indium bismuthide (Pnnm, #58) by a learned potential, on a structure that the potential relaxed and DFT didn't → volume of the MLFF-optimized structure without DFT optimization 35.02 A^3/atom, MLFF formation energy E$_{form}$ of the MLFF-optimised structure without DFT re-optimisation 0.040 eV/atom, MLP-predicted formation energy with respect to competing phases for a structure relaxed by the MLP only, without DFT 54 meV per atom; vs experimental value: InBi (P4/nmm): volume 29.88 Å³/atom (diffraction)
Sn$_2$ZnCuCa$_2$ (P3m1, #156) by DFT (r2SCAN) → calculated density 5.34 g/cm3, signed distance to the hull of all other phases (positive above) 27 meV per atom, cohesion energy 3.19 eV/atom, density of states at the Fermi level 0.34 per eV per atom
Sn$_2$Mn$_3$Li$_4$O$_9$ (P6$_3$cm, #185) by r2SCAN+U, by a search for non-collinear orders → net magnetic moment (non-collinear calculation) 0.00 μB per formula unit
Bi$_6$MnMg$_{10}$Te$_2$ (P3m1, #156) by r2SCAN+rVV10, by a search for non-collinear orders → net magnetic moment (non-collinear calculation) 0.00 μB per formula unit
Be$_4$As$_2$S (P$\bar{4}$m2, #115) by hybrid DFT (HSE06) → calculated band gap E$_g$ 1.27 eV
Li2MnRh2O5 (P3m1) by r2SCAN+U → cell volume per atom 10.1 A^3/atom
AsTeO$_4$Br (P2$_1$/m, #11) by r2SCAN+rVV10 → calculated direct gap E$_g$^dir 3.01 eV
LaTiSbS6 (Cmc21), no spin by r2SCAN+rVV10 → calculated density 4.16 g/cm3, cohesion energy 4.60 eV/atom